Calculated properties

We ran DFT (PBEsol) on LaBiAl2O6 (I-42m) and found that its theoretical band gap is 2.5 eV.
When HfTiSi2C4 (P3m1) (-3% (0001) biaxial strain) is calculated with B3LYP, the theoretical band gap is 2.2 eV.
When NaCrSe2 (C2/m) is calculated with DFT (r2SCAN) (remark: not the ground state), the theoretical band gap is 0.9 eV.
When Sr2AlSbO6 (Fm-3m) (at 20 GPa) is calculated with HSE06@PBE, the theoretical band gap is 4.9 eV.
When NiPb3P4 (I-42m) (P = 4 GPa) is calculated with DFT (PBEsol), the theoretical band gap is 0.0 eV.
When AlInGa2O6 (P-3m1) is calculated with HSE06@PBE, the theoretical band gap is 3.8 eV.
When tetragonal BaTiO3 (P4mm) (+1% (100) biaxial strain) is calculated with WC, the theoretical band gap is 1.7 eV. When BaTiO3 (P4mm) is measured, the band gap is 3.2 eV (undoped).
We ran DFT (PBEsol) on MgZr2O5 (Cmcm) (+1.5% (001) biaxial strain) and found that its theoretical band gap is 4.2 eV.
We ran rSCAN on ordered Sn0.5Ge0.25Si0.25 (P3m1) and found that its theoretical band gap is 0.0 eV.
We ran PBE0@PBE on AgAlS2 (P3m1) (+1% uniaxial strain along [1-100]) and found that its theoretical band gap is 3.6 eV. Experimentally, AgAlS2 (I-42d) has a band gap of 3.19 eV (the energy of the direct band-edge exciton, at 300 K, by thermoreflectance spectroscopy, on a single crystal).
We ran PBE0 on cubic GaN and found that its theoretical band gap is 3.4 eV. Experiment gives it a band gap of 3.28 eV (zincblende).
When ordered GaP0.5As0.5 (Cmm2) (uniaxially strained by -2% along [100]) is calculated with GLLB-SC, the theoretical band gap is 1.8 eV. When unstrained GaP0.5As0.5 (alloy, F-43m) is measured, the band gap is 2.0 eV (300 K).
We ran DFT (PBEsol) on SnSi2O6 (C2) (-2.25% biaxial strain in the (001) plane) and found that its theoretical band gap is 3.3 eV.
We ran HSE06@PBE on SnGe3TeSe3 (Pm) (+2.4% (001) biaxial strain) and found that its theoretical band gap is 1.2 eV.
When AsTaBr8 (P2/m) (constrained to the SbTaBr8 lattice) is calculated with PBE+D3(BJ), the theoretical band gap is 0.6 eV.
We ran DFT (PBEsol) on GeSiO2S2 (C2) and found that its theoretical band gap is 2.4 eV.
When YTaO4 (P-4m2) is calculated with SCAN, the theoretical band gap is 2.8 eV. Measurements on YTaO4 (phase not stated) find an optical gap of 5.2 eV (luminescence excitation spectrum).
When CaZn2PSb (P3m1) is calculated with DFT (PBE), the theoretical band gap is 0.0 eV.
When La2Au4AgPb (R-3m) is calculated with DFT (PBE), the theoretical band gap is 0.0 eV.
When LiNbSe3 (R-3c) (P = 4 GPa) is calculated with DFT (PBE), the theoretical band gap is 0.0 eV.
We ran GW (G0W0@PBE) on Sc2GaN3 (P-3m1) and found that its theoretical band gap is 1.7 eV.
When ordered Sn0.5Si0.5O2 (I4_1md) (+1.2% (001) biaxial strain) is calculated with HSE06@PBE, the theoretical band gap is 4.3 eV.
We ran HSE06@PBE on InGaN2 (R-3m) and found that its theoretical band gap is 1.5 eV. In experiments on In0.5Ga0.5N (alloy, wurtzite, P63mc), the band gap is 1.75 eV (film, 295 K, optical absorption).
When In3Ga2Al3N8 (P3m1) is calculated with HSE06@PBE, the theoretical band gap is 1.5 eV.
When ZrSnS2Se2 (C2) is calculated with DFT (PBEsol) (remark: doubtful: it relaxed to a cell whose proportions differ from the given one's by over 8%), the theoretical band gap is 0.9 eV.
When a freestanding sheet of Sb2STe2 is calculated with DFT-LDA, the theoretical band gap is 0.8 eV.
We ran AM05 on In5AlAs6 (Cm) and found that its theoretical band gap is 0.0 eV.
We ran GLLB-SC on In2BSbAs2 (Imm2) (-2.25% biaxial strain in the (001) plane, other dimensions held) and found that its theoretical band gap is 0.5 eV.
When Mo5Se6Te4 (P3m1) is calculated with DFT (r2SCAN), the theoretical band gap is 0.0 eV.
When TiCoSi (Pnma) (constrained to the ScCoSi lattice) is calculated with LDA (VWN), the theoretical band gap is 0.0 eV.
We ran DFT (PBE) on La4Y2O9 (R3) and found that its theoretical band gap is 4.0 eV.
When ordered Zr0.5Hf0.5O2 (P-4m2) ((001) biaxial strain, ε_∥ = +2%, ε_⊥ = 0) is calculated with HSE06@PBE, the theoretical band gap is 5.9 eV.